Computed values

We ran r2SCAN meta-GGA on K3ClI2 [#164] (-1.2% biaxial strain parallel to (11-20)) and found that its lowest zone-centre optic mode frequency (negative when imaginary) is 46.08 1/cm, its relative permittivity εr (electronic contribution, averaged over directions) is 2.628 and its static refractive index n(0) averaged over directions is 1.621.

When ordered Hg0.5Zn0.5S [#8] (uniaxial [010] strain of +3%, laterally clamped) is calculated with Stillinger-Weber (force field), the total energy per atom referenced to zero strain is 7.670 meV atom⁻¹ and the axial stress under uniaxial loading (tensile positive) is 3.588 GPa.

When Sc3Ge2N3O4 [#119] is calculated with DFT-LDA, the calculated band gap Eg is 1.3 eV.

We ran PET-OMat-S (machine-learned potential) on CaB2CrO6 [#148] and found that its bulk modulus is 114 GPa.

When MgNiO2 [P3m1] is calculated with revPBE, the largest on-site spin moment is 1.611 μ_B.

When a 2D form of NbSSe (ε_biax = +1% in plane) is calculated with DFT (PBE), the lowest zone-centre optic mode frequency (negative when imaginary) is 148.2 1/cm.

We ran optB88-vdW on TaN [#186] and found that its electronic density of states near the Fermi level (within about 0.2 eV) is 0.224 states/eV per atom.

When a 2D form of TaS2 is calculated with DFT (PBEsol), the nearest-neighbor distance averaged over all atoms is 2.458 Å, the distance between the outermost atomic planes is 3.063 Å, the lattice parameter a is 3.329 Å and the average distance from the Ta site to its 6 nearest neighbors is 2.458 Å.

We ran DFT (PBE) on Cu2GaAlO4 [P2/m] (on the lattice of Cu2InAlO4) (remark: without LO-TO splitting) and found that its ω_max(Γ) is 634 1/cm.

We ran DFT (PBE) on Tl3Cu5O4 [#5] (remark: doubtful) and found that its harmonic average of the effective mass of holes over crystal directions is 1.059 m_0.

When ordered Hf0.4Ti0.6N [#166] is calculated with PET-OMat-S (machine-learned potential), the V/N is 10 Å^3/atom.

We ran DFT-LDA on ordered MoSe0.5Te1.5 [#156] and found that its lowest zone-centre optic mode frequency (negative when imaginary) is 26.31 1/cm.

Experimentally, unstrained NaBr (Fm-3m) has a static permittivity of 6. We ran DFT (PBE) on rock-salt NaBr ((111) plane strained biaxially by +1.5%, remaining dimensions unchanged) and found that its εs is 8.

Experimentally, GeO2 (rutile structure, P42/mnm) at ambient pressure has a density of 6.279 g/cm³ (298 K). Experimentally, GeO2 (rutile, P42/mnm) at ambient pressure has a = 4.403, c = 2.865 Å. We ran DFT (PBEsol) on rutile GeO2 [#136] (pressure: 7.5 GPa) and found that its lattice parameter a is 4.370 Å, its c lattice constant is 2.872 Å, its calculated density is 6.335 g/cm3, its nearest-neighbor distance averaged over all atoms is 1.874 Å, its min. O–1NN distance is 1.874 Å and its maximum first-shell bond length around oxygen is 1.886 Å.

We ran MACE-MPA-0 (machine-learned potential) on KAgBrI [#160] and found that its V/N is 34 Å^3/atom.

When PbSi7C8 [#156] is calculated with HSE06@PBE, the calculated band gap Eg is 0.9 eV.

We ran DFT (PBE) on Y2ScAlO6 [#187] (+0.5% biaxial strain parallel to (0001)) and found that its V/N is 13 Å^3/atom.

When Pb2SnTiO6 [#44] is calculated with rSCAN, the calculated band gap Eg is 3.0 eV.

We ran DFT (PBE) on ordered Sn0.5Si0.5C [#186] (-1.5% uniaxial deformation along [0001]) and found that its mean transverse strain ε_trans is 0.219 %.

When In2CuO4 [#139] (same cell size and shape as Y2CuO4) is calculated with DFT (PBEsol), the nearest-neighbor distance averaged over all atoms is 2.082 Å and the average distance from the In site to its 4 nearest neighbors is 2.208 Å.

When In3GaAl2Sb6 [#8] is calculated with DFT-LDA, the V/N is 31 Å^3/atom.

When CoRhNiAl3 [#99] (same cell size and shape as IrRhNiAl3) is calculated with r2SCAN meta-GGA, the electronic density of states near the Fermi level (within about 0.2 eV) is 0.306 states/eV per atom, the DOS spin polarization near EF is 15.08 % and the largest on-site spin moment is 0.904 μ_B.

When Na2TaNbO6 [P4/mmm] is calculated with MACE-MPA-0 (machine-learned potential), the elastic stiffness constant C44 is 72.86 GPa, the Poisson's ratio (Hill) is 0.269, the polycrystalline longitudinal sound velocity is 7.633 km/s, the S-wave velocity of the polycrystalline material is 4.289 km/s and the θD from elastic constants is 608.2 K.

When Ca2TiSnO6 [#25] (pressure: 4 GPa) is calculated with DFT (PBE), the calculated band gap Eg is 2.8 eV.

When Ti2SiO2 [#119] is calculated with PBE+D3(BJ), the calculated density is 3.301 g/cm3, the nearest-neighbor distance averaged over all atoms is 1.968 Å, the lattice parameter a is 3.065 Å, the c lattice constant is 16.69 Å and the average distance from the Si site to its 4 nearest neighbors is 2.640 Å.

When MnCoSn [P63/mmc] is calculated with optB86b-vdW, the electronic density of states near the Fermi level (within about 0.2 eV) is 0.756 states/eV per atom, the DOS spin polarization near EF is -17.64 % and the largest on-site spin moment is 2.889 μ_B.

We ran r2SCAN+rVV10 on Bi2Cd [#139] (remark: without LO-TO splitting) and found that its ω_max(Γ) is 98 1/cm.

We ran DFT-LDA on ordered Cd0.75Zn0.25Se0.5Te0.5 [#8] (-1% uniaxial deformation along [001]) and found that its harmonic average of the effective mass of holes over crystal directions is 0.124 m_0, its total energy per atom referenced to zero strain is 0.444 meV atom⁻¹ and its axial stress under uniaxial loading (tensile positive) is -0.488 GPa.

We ran DFT (PBEsol) on ordered SnTe0.75Se0.25 [#160] and found that its calculated density is 6.394 g/cm3, its nearest-neighbor distance averaged over all atoms is 2.975 Å, its lattice parameter a is 8.795 Å, its c lattice constant is 10.89 Å and its average distance from the Sn site to its 6 nearest neighbors is 3.125 Å.

When Fe3Co2O5 [#166] (uniaxial [0001] strain of -1.5%, laterally clamped) is calculated with DFT (PBEsol), the nearest-neighbor distance averaged over all atoms is 2.095 Å, the min. Co–1NN distance is 2.085 Å and the maximum first-shell bond length around cobalt is 2.103 Å.

Measurements on V2O5 (Pmmn) find a smallest direct gap of 2.3 eV (powder, diffuse reflectance). We ran PBE0 on orthorhombic V2O5 [#59] and found that its calculated minimum direct energy gap is 4.410 eV.

Experimentally, unstrained CaMnSi (P4/nmm) has an ordered moment of 2.84 μB (powder, for Mn, neutron diffraction). When CaMnSi [P4/nmm] (+1.5% uniaxial strain along [001]) is calculated with r2SCAN meta-GGA, the electronic density of states near the Fermi level (within about 0.2 eV) is 0.625 states/eV per atom, the DOS spin polarization near EF is -43.30 % and the largest on-site spin moment is 2.609 μ_B.